CuBaF4 (space group #140), temperature: 300 by Boltzmann equation in PET-OMat, on a structure that the potential relaxed and DFT didn't (remark: without scattering by spins) => mean LTC at 300 K (phonon Boltzmann equation, machine-learned force field) 1.62 W/m-K, maximum directional lattice thermal conductivity κ_lat at T = 300 K (BTE with MLIP force constants) 1.74 W/m-K, lowest directional lattice thermal conductivity at 300 K from the Boltzmann transport equation with a machine-learning interatomic potential 1.39 W/m-K, anisotropy factor κ_lat(max)/κ_lat(min) at T = 300 K from the BTE with MLIP force constants 1.25, direction-averaged LTC in the isotopically pure limit at 300 K (MLP-based phonon BTE) 1.63 W/m-K, κph(300 K) along a from Boltzmann transport with a machine-learned force field 1.74 W/m-K
Pt2PbO6 (space group #60), temperature: 300, grain: 50 by Boltzmann equation in PET-MAD, on a structure that the potential relaxed and DFT didn't => mean LTC at 300 K (phonon Boltzmann equation, machine-learned force field) 10.01 W/m-K, maximum directional lattice thermal conductivity κ_lat at T = 300 K (BTE with MLIP force constants) 10.82 W/m-K, lowest directional lattice thermal conductivity at 300 K from the Boltzmann transport equation with a machine-learning interatomic potential 9.48 W/m-K, anisotropy factor κ_lat(max)/κ_lat(min) at T = 300 K from the BTE with MLIP force constants 1.14, direction-averaged LTC in the isotopically pure limit at 300 K (MLP-based phonon BTE) 10.04 W/m-K, average phonon linewidth-to-frequency ratio at 300 K from the Boltzmann transport equation with a machine-learned interatomic potential 1.19 %
Ga4InN5 (space group #82), temperature: 300 by Boltzmann equation in PET-MAD, on a structure that the potential relaxed and DFT didn't => mean LTC at 300 K (phonon Boltzmann equation, machine-learned force field) 74.58 W/m-K, maximum directional lattice thermal conductivity κ_lat at T = 300 K (BTE with MLIP force constants) 75.53 W/m-K, lowest directional lattice thermal conductivity at 300 K from the Boltzmann transport equation with a machine-learning interatomic potential 72.68 W/m-K, anisotropy factor κ_lat(max)/κ_lat(min) at T = 300 K from the BTE with MLIP force constants 1.04, direction-averaged LTC in the isotopically pure limit at 300 K (MLP-based phonon BTE) 82.30 W/m-K, average phonon linewidth-to-frequency ratio at 300 K from the Boltzmann transport equation with a machine-learned interatomic potential 0.20 % [observed: Ga4InN5 (alloy, P63mc): thermal conductivity = 4.7 W/(m K) (film, doped, 125 nm, along c, 295 K, time-domain thermoreflectance)]
α-AlF3 (space group #167), temperature: 300, grain: 20 by Boltzmann equation in PET-MAD, on a structure that the potential relaxed and DFT didn't => mean LTC at 300 K (phonon Boltzmann equation, machine-learned force field) 19.55 W/m-K, maximum directional lattice thermal conductivity κ_lat at T = 300 K (BTE with MLIP force constants) 24.13 W/m-K, lowest directional lattice thermal conductivity at 300 K from the Boltzmann transport equation with a machine-learning interatomic potential 17.26 W/m-K, anisotropy factor κ_lat(max)/κ_lat(min) at T = 300 K from the BTE with MLIP force constants 1.40, direction-averaged LTC in the isotopically pure limit at 300 K (MLP-based phonon BTE) 19.55 W/m-K, average phonon linewidth-to-frequency ratio at 300 K from the Boltzmann transport equation with a machine-learned interatomic potential 1.10 % [observed: AlF3 (phase not stated): thermal conductivity = 0.31 W/(m K) (cross-plane, 0.194-0.544 um film on sapphire)]
Pb2NaK7Ge6 (space group #205), temperature: 300 by Boltzmann equation in PET-MAD, on a structure that the potential relaxed and DFT didn't => mean LTC at 300 K (phonon Boltzmann equation, machine-learned force field) 0.19 W/m-K, maximum directional lattice thermal conductivity κ_lat at T = 300 K (BTE with MLIP force constants) 0.19 W/m-K, lowest directional lattice thermal conductivity at 300 K from the Boltzmann transport equation with a machine-learning interatomic potential 0.19 W/m-K, anisotropy factor κ_lat(max)/κ_lat(min) at T = 300 K from the BTE with MLIP force constants 1.00, direction-averaged LTC in the isotopically pure limit at 300 K (MLP-based phonon BTE) 0.19 W/m-K, average phonon linewidth-to-frequency ratio at 300 K from the Boltzmann transport equation with a machine-learned interatomic potential 7.21 %
Mg5SeS4 (space group #160), temperature: 300, grain: 20 by Boltzmann equation in PET-MAD, on a structure that the potential relaxed and DFT didn't => mean LTC at 300 K (phonon Boltzmann equation, machine-learned force field) 19.99 W/m-K, maximum directional lattice thermal conductivity κ_lat at T = 300 K (BTE with MLIP force constants) 24.61 W/m-K, lowest directional lattice thermal conductivity at 300 K from the Boltzmann transport equation with a machine-learning interatomic potential 10.75 W/m-K, anisotropy factor κ_lat(max)/κ_lat(min) at T = 300 K from the BTE with MLIP force constants 2.29, direction-averaged LTC in the isotopically pure limit at 300 K (MLP-based phonon BTE) 21.23 W/m-K, average phonon linewidth-to-frequency ratio at 300 K from the Boltzmann transport equation with a machine-learned interatomic potential 0.62 %
BiPt2Sc2Sb (space group #115), temperature: 300, grain: 50 by Boltzmann equation in PET-MAD, on a structure that the potential relaxed and DFT didn't => mean LTC at 300 K (phonon Boltzmann equation, machine-learned force field) 9.98 W/m-K, maximum directional lattice thermal conductivity κ_lat at T = 300 K (BTE with MLIP force constants) 10.31 W/m-K, lowest directional lattice thermal conductivity at 300 K from the Boltzmann transport equation with a machine-learning interatomic potential 9.34 W/m-K, anisotropy factor κ_lat(max)/κ_lat(min) at T = 300 K from the BTE with MLIP force constants 1.10, direction-averaged LTC in the isotopically pure limit at 300 K (MLP-based phonon BTE) 10.02 W/m-K, average phonon linewidth-to-frequency ratio at 300 K from the Boltzmann transport equation with a machine-learned interatomic potential 0.61 %
GaSr7Ba4Sb9 (space group #45), temperature: 300 by Boltzmann equation in PET-MAD, on a structure that the potential relaxed and DFT didn't => mean LTC at 300 K (phonon Boltzmann equation, machine-learned force field) 0.36 W/m-K, maximum directional lattice thermal conductivity κ_lat at T = 300 K (BTE with MLIP force constants) 0.38 W/m-K, lowest directional lattice thermal conductivity at 300 K from the Boltzmann transport equation with a machine-learning interatomic potential 0.32 W/m-K, anisotropy factor κ_lat(max)/κ_lat(min) at T = 300 K from the BTE with MLIP force constants 1.20, direction-averaged LTC in the isotopically pure limit at 300 K (MLP-based phonon BTE) 0.36 W/m-K, average phonon linewidth-to-frequency ratio at 300 K from the Boltzmann transport equation with a machine-learned interatomic potential 4.24 %
Bi2BaO6 (space group #162), temperature: 300 by Boltzmann equation in PET-MAD, on a structure that the potential relaxed and DFT didn't => mean LTC at 300 K (phonon Boltzmann equation, machine-learned force field) 4.31 W/m-K, maximum directional lattice thermal conductivity κ_lat at T = 300 K (BTE with MLIP force constants) 5.19 W/m-K, lowest directional lattice thermal conductivity at 300 K from the Boltzmann transport equation with a machine-learning interatomic potential 2.54 W/m-K, anisotropy factor κ_lat(max)/κ_lat(min) at T = 300 K from the BTE with MLIP force constants 2.05, direction-averaged LTC in the isotopically pure limit at 300 K (MLP-based phonon BTE) 4.32 W/m-K, average phonon linewidth-to-frequency ratio at 300 K from the Boltzmann transport equation with a machine-learned interatomic potential 1.31 %
AgCsSiTe3 (space group #198), temperature: 300 by Boltzmann equation in PET-MAD, on a structure that the potential relaxed and DFT didn't => mean LTC at 300 K (phonon Boltzmann equation, machine-learned force field) 0.15 W/m-K, maximum directional lattice thermal conductivity κ_lat at T = 300 K (BTE with MLIP force constants) 0.15 W/m-K, lowest directional lattice thermal conductivity at 300 K from the Boltzmann transport equation with a machine-learning interatomic potential 0.15 W/m-K, anisotropy factor κ_lat(max)/κ_lat(min) at T = 300 K from the BTE with MLIP force constants 1.00, direction-averaged LTC in the isotopically pure limit at 300 K (MLP-based phonon BTE) 0.15 W/m-K, average phonon linewidth-to-frequency ratio at 300 K from the Boltzmann transport equation with a machine-learned interatomic potential 7.59 %
Ba2CuWO6 (space group I4/m), temperature: 300 by Boltzmann equation in PET-OMat, on a structure that the potential relaxed and DFT didn't => mean LTC at 300 K (phonon Boltzmann equation, machine-learned force field) 3.31 W/m-K, maximum directional lattice thermal conductivity κ_lat at T = 300 K (BTE with MLIP force constants) 3.78 W/m-K, lowest directional lattice thermal conductivity at 300 K from the Boltzmann transport equation with a machine-learning interatomic potential 2.36 W/m-K, anisotropy factor κ_lat(max)/κ_lat(min) at T = 300 K from the BTE with MLIP force constants 1.60, direction-averaged LTC in the isotopically pure limit at 300 K (MLP-based phonon BTE) 3.32 W/m-K, average phonon linewidth-to-frequency ratio at 300 K from the Boltzmann transport equation with a machine-learned interatomic potential 2.90 %
CdTe2 (space group #113), temperature: 300 by Boltzmann equation in PET-MAD, on a structure that the potential relaxed and DFT didn't => mean LTC at 300 K (phonon Boltzmann equation, machine-learned force field) 1.00 W/m-K, maximum directional lattice thermal conductivity κ_lat at T = 300 K (BTE with MLIP force constants) 1.22 W/m-K, lowest directional lattice thermal conductivity at 300 K from the Boltzmann transport equation with a machine-learning interatomic potential 0.56 W/m-K, anisotropy factor κ_lat(max)/κ_lat(min) at T = 300 K from the BTE with MLIP force constants 2.16, direction-averaged LTC in the isotopically pure limit at 300 K (MLP-based phonon BTE) 1.01 W/m-K, average phonon linewidth-to-frequency ratio at 300 K from the Boltzmann transport equation with a machine-learned interatomic potential 2.38 %
ZnCdMg4As4 (space group #110), temperature: 300 by Boltzmann equation in PET-MAD, on a structure that the potential relaxed and DFT didn't => mean LTC at 300 K (phonon Boltzmann equation, machine-learned force field) 0.85 W/m-K, maximum directional lattice thermal conductivity κ_lat at T = 300 K (BTE with MLIP force constants) 0.90 W/m-K, lowest directional lattice thermal conductivity at 300 K from the Boltzmann transport equation with a machine-learning interatomic potential 0.76 W/m-K, anisotropy factor κ_lat(max)/κ_lat(min) at T = 300 K from the BTE with MLIP force constants 1.18, direction-averaged LTC in the isotopically pure limit at 300 K (MLP-based phonon BTE) 0.85 W/m-K, average phonon linewidth-to-frequency ratio at 300 K from the Boltzmann transport equation with a machine-learned interatomic potential 3.47 %
V3NbP4O20 (space group #5), temperature: 300 by Boltzmann equation in PET-MAD, on a structure that the potential relaxed and DFT didn't => mean LTC at 300 K (phonon Boltzmann equation, machine-learned force field) 7.14 W/m-K, maximum directional lattice thermal conductivity κ_lat at T = 300 K (BTE with MLIP force constants) 9.57 W/m-K, lowest directional lattice thermal conductivity at 300 K from the Boltzmann transport equation with a machine-learning interatomic potential 3.11 W/m-K, anisotropy factor κ_lat(max)/κ_lat(min) at T = 300 K from the BTE with MLIP force constants 3.07, direction-averaged LTC in the isotopically pure limit at 300 K (MLP-based phonon BTE) 7.15 W/m-K, average phonon linewidth-to-frequency ratio at 300 K from the Boltzmann transport equation with a machine-learned interatomic potential 1.43 %
bixbyite Al2O3 (space group #206), temperature: 300, grain: 20 by Boltzmann equation in PET-MAD, on a structure that the potential relaxed and DFT didn't => mean LTC at 300 K (phonon Boltzmann equation, machine-learned force field) 18.09 W/m-K, maximum directional lattice thermal conductivity κ_lat at T = 300 K (BTE with MLIP force constants) 18.09 W/m-K, lowest directional lattice thermal conductivity at 300 K from the Boltzmann transport equation with a machine-learning interatomic potential 18.09 W/m-K, anisotropy factor κ_lat(max)/κ_lat(min) at T = 300 K from the BTE with MLIP force constants 1.00, direction-averaged LTC in the isotopically pure limit at 300 K (MLP-based phonon BTE) 18.10 W/m-K, average phonon linewidth-to-frequency ratio at 300 K from the Boltzmann transport equation with a machine-learned interatomic potential 1.18 % [observed: Al2O3 (phase not stated): thermal conductivity = 40 W/(m K) (single crystal, 300 K)]
Be2GeO4 (space group #148), temperature: 300 by Boltzmann equation in PET-MAD, on a structure that the potential relaxed and DFT didn't => mean LTC at 300 K (phonon Boltzmann equation, machine-learned force field) 29.94 W/m-K, maximum directional lattice thermal conductivity κ_lat at T = 300 K (BTE with MLIP force constants) 38.23 W/m-K, lowest directional lattice thermal conductivity at 300 K from the Boltzmann transport equation with a machine-learning interatomic potential 25.80 W/m-K, anisotropy factor κ_lat(max)/κ_lat(min) at T = 300 K from the BTE with MLIP force constants 1.48, direction-averaged LTC in the isotopically pure limit at 300 K (MLP-based phonon BTE) 31.43 W/m-K, average phonon linewidth-to-frequency ratio at 300 K from the Boltzmann transport equation with a machine-learned interatomic potential 0.41 %
PtCuO2 (space group #53), temperature: 300, grain: 50 by Boltzmann equation in PET-OMat, on a structure that the potential relaxed and DFT didn't => mean LTC at 300 K (phonon Boltzmann equation, machine-learned force field) 26.67 W/m-K, maximum directional lattice thermal conductivity κ_lat at T = 300 K (BTE with MLIP force constants) 33.83 W/m-K, lowest directional lattice thermal conductivity at 300 K from the Boltzmann transport equation with a machine-learning interatomic potential 18.17 W/m-K, anisotropy factor κ_lat(max)/κ_lat(min) at T = 300 K from the BTE with MLIP force constants 1.86, direction-averaged LTC in the isotopically pure limit at 300 K (MLP-based phonon BTE) 27.07 W/m-K, average phonon linewidth-to-frequency ratio at 300 K from the Boltzmann transport equation with a machine-learned interatomic potential 1.21 %
Ga3Tl3Zn7CsSb13 (space group #161), temperature: 300 by Boltzmann equation in PET-MAD, on a structure that the potential relaxed and DFT didn't => mean LTC at 300 K (phonon Boltzmann equation, machine-learned force field) 0.31 W/m-K, maximum directional lattice thermal conductivity κ_lat at T = 300 K (BTE with MLIP force constants) 0.31 W/m-K, lowest directional lattice thermal conductivity at 300 K from the Boltzmann transport equation with a machine-learning interatomic potential 0.30 W/m-K, anisotropy factor κ_lat(max)/κ_lat(min) at T = 300 K from the BTE with MLIP force constants 1.04, direction-averaged LTC in the isotopically pure limit at 300 K (MLP-based phonon BTE) 0.31 W/m-K, average phonon linewidth-to-frequency ratio at 300 K from the Boltzmann transport equation with a machine-learned interatomic potential 4.40 %
CuCo2V2Sb3 (space group #156), temperature: 300 by Boltzmann equation in PET-MAD, on a structure that the potential relaxed and DFT didn't => mean LTC at 300 K (phonon Boltzmann equation, machine-learned force field) 5.65 W/m-K, maximum directional lattice thermal conductivity κ_lat at T = 300 K (BTE with MLIP force constants) 6.41 W/m-K, lowest directional lattice thermal conductivity at 300 K from the Boltzmann transport equation with a machine-learning interatomic potential 4.13 W/m-K, anisotropy factor κ_lat(max)/κ_lat(min) at T = 300 K from the BTE with MLIP force constants 1.55, direction-averaged LTC in the isotopically pure limit at 300 K (MLP-based phonon BTE) 5.68 W/m-K, average phonon linewidth-to-frequency ratio at 300 K from the Boltzmann transport equation with a machine-learned interatomic potential 1.01 %
VSnBO4 (space group #62), temperature: 300 by Boltzmann equation in PET-OMat, on a structure that the potential relaxed and DFT didn't => mean LTC at 300 K (phonon Boltzmann equation, machine-learned force field) 5.15 W/m-K, maximum directional lattice thermal conductivity κ_lat at T = 300 K (BTE with MLIP force constants) 5.95 W/m-K, lowest directional lattice thermal conductivity at 300 K from the Boltzmann transport equation with a machine-learning interatomic potential 4.74 W/m-K, anisotropy factor κ_lat(max)/κ_lat(min) at T = 300 K from the BTE with MLIP force constants 1.25, direction-averaged LTC in the isotopically pure limit at 300 K (MLP-based phonon BTE) 5.22 W/m-K, average phonon linewidth-to-frequency ratio at 300 K from the Boltzmann transport equation with a machine-learned interatomic potential 1.75 %
In2LiPTeS (space group #44), temperature: 300 by Boltzmann equation in PET-MAD, on a structure that the potential relaxed and DFT didn't => mean LTC at 300 K (phonon Boltzmann equation, machine-learned force field) 12.31 W/m-K, maximum directional lattice thermal conductivity κ_lat at T = 300 K (BTE with MLIP force constants) 16.48 W/m-K, lowest directional lattice thermal conductivity at 300 K from the Boltzmann transport equation with a machine-learning interatomic potential 5.09 W/m-K, anisotropy factor κ_lat(max)/κ_lat(min) at T = 300 K from the BTE with MLIP force constants 3.23, direction-averaged LTC in the isotopically pure limit at 300 K (MLP-based phonon BTE) 12.65 W/m-K, average phonon linewidth-to-frequency ratio at 300 K from the Boltzmann transport equation with a machine-learned interatomic potential 0.91 %
Cd3MgS4 (space group #215), temperature: 300 by Boltzmann equation in PET-MAD, on a structure that the potential relaxed and DFT didn't => mean LTC at 300 K (phonon Boltzmann equation, machine-learned force field) 8.69 W/m-K, maximum directional lattice thermal conductivity κ_lat at T = 300 K (BTE with MLIP force constants) 8.69 W/m-K, lowest directional lattice thermal conductivity at 300 K from the Boltzmann transport equation with a machine-learning interatomic potential 8.69 W/m-K, anisotropy factor κ_lat(max)/κ_lat(min) at T = 300 K from the BTE with MLIP force constants 1.00, direction-averaged LTC in the isotopically pure limit at 300 K (MLP-based phonon BTE) 8.93 W/m-K, average phonon linewidth-to-frequency ratio at 300 K from the Boltzmann transport equation with a machine-learned interatomic potential 1.73 %
Cu3GaAl2O6 (space group R-3c), temperature: 300 by Boltzmann equation in PET-MAD, on a structure that the potential relaxed and DFT didn't => mean LTC at 300 K (phonon Boltzmann equation, machine-learned force field) 22.92 W/m-K, maximum directional lattice thermal conductivity κ_lat at T = 300 K (BTE with MLIP force constants) 26.62 W/m-K, lowest directional lattice thermal conductivity at 300 K from the Boltzmann transport equation with a machine-learning interatomic potential 21.08 W/m-K, anisotropy factor κ_lat(max)/κ_lat(min) at T = 300 K from the BTE with MLIP force constants 1.26, direction-averaged LTC in the isotopically pure limit at 300 K (MLP-based phonon BTE) 23.36 W/m-K, average phonon linewidth-to-frequency ratio at 300 K from the Boltzmann transport equation with a machine-learned interatomic potential 1.21 %
Ga2Tb4O9 (space group #14), temperature: 300 by Boltzmann equation in PET-OMat, on a structure that the potential relaxed and DFT didn't => mean LTC at 300 K (phonon Boltzmann equation, machine-learned force field) 1.47 W/m-K, maximum directional lattice thermal conductivity κ_lat at T = 300 K (BTE with MLIP force constants) 1.62 W/m-K, lowest directional lattice thermal conductivity at 300 K from the Boltzmann transport equation with a machine-learning interatomic potential 1.35 W/m-K, anisotropy factor κ_lat(max)/κ_lat(min) at T = 300 K from the BTE with MLIP force constants 1.20, direction-averaged LTC in the isotopically pure limit at 300 K (MLP-based phonon BTE) 1.47 W/m-K, average phonon linewidth-to-frequency ratio at 300 K from the Boltzmann transport equation with a machine-learned interatomic potential 4.20 %
VZnNaO4 (space group #148), temperature: 300 by Boltzmann equation in PET-MAD, on a structure that the potential relaxed and DFT didn't => mean LTC at 300 K (phonon Boltzmann equation, machine-learned force field) 0.91 W/m-K, maximum directional lattice thermal conductivity κ_lat at T = 300 K (BTE with MLIP force constants) 0.92 W/m-K, lowest directional lattice thermal conductivity at 300 K from the Boltzmann transport equation with a machine-learning interatomic potential 0.91 W/m-K, anisotropy factor κ_lat(max)/κ_lat(min) at T = 300 K from the BTE with MLIP force constants 1.02, direction-averaged LTC in the isotopically pure limit at 300 K (MLP-based phonon BTE) 0.91 W/m-K, average phonon linewidth-to-frequency ratio at 300 K from the Boltzmann transport equation with a machine-learned interatomic potential 6.47 %
Zn2YLaP2O2 (space group #160), temperature: 300 by Boltzmann equation in PET-MAD, on a structure that the potential relaxed and DFT didn't => mean LTC at 300 K (phonon Boltzmann equation, machine-learned force field) 6.54 W/m-K, maximum directional lattice thermal conductivity κ_lat at T = 300 K (BTE with MLIP force constants) 8.00 W/m-K, lowest directional lattice thermal conductivity at 300 K from the Boltzmann transport equation with a machine-learning interatomic potential 3.62 W/m-K, anisotropy factor κ_lat(max)/κ_lat(min) at T = 300 K from the BTE with MLIP force constants 2.21, direction-averaged LTC in the isotopically pure limit at 300 K (MLP-based phonon BTE) 6.69 W/m-K, average phonon linewidth-to-frequency ratio at 300 K from the Boltzmann transport equation with a machine-learned interatomic potential 2.32 %
AuCuAg2O4 (space group #2), temperature: 300 by Boltzmann equation in PET-MAD, on a structure that the potential relaxed and DFT didn't => mean LTC at 300 K (phonon Boltzmann equation, machine-learned force field) 7.13 W/m-K, maximum directional lattice thermal conductivity κ_lat at T = 300 K (BTE with MLIP force constants) 8.54 W/m-K, lowest directional lattice thermal conductivity at 300 K from the Boltzmann transport equation with a machine-learning interatomic potential 5.55 W/m-K, anisotropy factor κ_lat(max)/κ_lat(min) at T = 300 K from the BTE with MLIP force constants 1.54, direction-averaged LTC in the isotopically pure limit at 300 K (MLP-based phonon BTE) 7.22 W/m-K, average phonon linewidth-to-frequency ratio at 300 K from the Boltzmann transport equation with a machine-learned interatomic potential 1.49 %
Cu3AgO2 (space group #214), temperature: 300 by Boltzmann equation in PET-MAD, on a structure that the potential relaxed and DFT didn't => mean LTC at 300 K (phonon Boltzmann equation, machine-learned force field) 1.59 W/m-K, maximum directional lattice thermal conductivity κ_lat at T = 300 K (BTE with MLIP force constants) 1.59 W/m-K, lowest directional lattice thermal conductivity at 300 K from the Boltzmann transport equation with a machine-learning interatomic potential 1.59 W/m-K, anisotropy factor κ_lat(max)/κ_lat(min) at T = 300 K from the BTE with MLIP force constants 1.00, direction-averaged LTC in the isotopically pure limit at 300 K (MLP-based phonon BTE) 1.60 W/m-K, average phonon linewidth-to-frequency ratio at 300 K from the Boltzmann transport equation with a machine-learned interatomic potential 6.11 %
AlLiSiTe4 (space group #6), temperature: 300 by Boltzmann equation in PET-MAD, on a structure that the potential relaxed and DFT didn't => mean LTC at 300 K (phonon Boltzmann equation, machine-learned force field) 6.14 W/m-K, maximum directional lattice thermal conductivity κ_lat at T = 300 K (BTE with MLIP force constants) 10.50 W/m-K, lowest directional lattice thermal conductivity at 300 K from the Boltzmann transport equation with a machine-learning interatomic potential 1.56 W/m-K, anisotropy factor κ_lat(max)/κ_lat(min) at T = 300 K from the BTE with MLIP force constants 6.73, direction-averaged LTC in the isotopically pure limit at 300 K (MLP-based phonon BTE) 6.42 W/m-K, average phonon linewidth-to-frequency ratio at 300 K from the Boltzmann transport equation with a machine-learned interatomic potential 1.00 %
Co2NiCaO6 (space group #63), temperature: 300 by Boltzmann equation in PET-MAD, on a structure that the potential relaxed and DFT didn't => mean LTC at 300 K (phonon Boltzmann equation, machine-learned force field) 27.44 W/m-K, maximum directional lattice thermal conductivity κ_lat at T = 300 K (BTE with MLIP force constants) 37.87 W/m-K, lowest directional lattice thermal conductivity at 300 K from the Boltzmann transport equation with a machine-learning interatomic potential 7.49 W/m-K, anisotropy factor κ_lat(max)/κ_lat(min) at T = 300 K from the BTE with MLIP force constants 5.05, direction-averaged LTC in the isotopically pure limit at 300 K (MLP-based phonon BTE) 28.13 W/m-K, average phonon linewidth-to-frequency ratio at 300 K from the Boltzmann transport equation with a machine-learned interatomic potential 0.60 %
Sc2O3 (space group #206), temperature: 300 by Boltzmann equation in PET-MAD, on a structure that the potential relaxed and DFT didn't => mean LTC at 300 K (phonon Boltzmann equation, machine-learned force field) 12.63 W/m-K, maximum directional lattice thermal conductivity κ_lat at T = 300 K (BTE with MLIP force constants) 12.63 W/m-K, lowest directional lattice thermal conductivity at 300 K from the Boltzmann transport equation with a machine-learning interatomic potential 12.63 W/m-K, anisotropy factor κ_lat(max)/κ_lat(min) at T = 300 K from the BTE with MLIP force constants 1.00, direction-averaged LTC in the isotopically pure limit at 300 K (MLP-based phonon BTE) 12.63 W/m-K, average phonon linewidth-to-frequency ratio at 300 K from the Boltzmann transport equation with a machine-learned interatomic potential 1.30 % [observed: thermal conductivity = 16.5 W/(m K) (bixbyite, 303 K, undoped)]
CdHg2Cs2Se4 (space group #72), temperature: 300 by Boltzmann equation in PET-MAD, on a structure that the potential relaxed and DFT didn't => mean LTC at 300 K (phonon Boltzmann equation, machine-learned force field) 0.38 W/m-K, maximum directional lattice thermal conductivity κ_lat at T = 300 K (BTE with MLIP force constants) 0.42 W/m-K, lowest directional lattice thermal conductivity at 300 K from the Boltzmann transport equation with a machine-learning interatomic potential 0.35 W/m-K, anisotropy factor κ_lat(max)/κ_lat(min) at T = 300 K from the BTE with MLIP force constants 1.20, direction-averaged LTC in the isotopically pure limit at 300 K (MLP-based phonon BTE) 0.39 W/m-K, average phonon linewidth-to-frequency ratio at 300 K from the Boltzmann transport equation with a machine-learned interatomic potential 5.37 %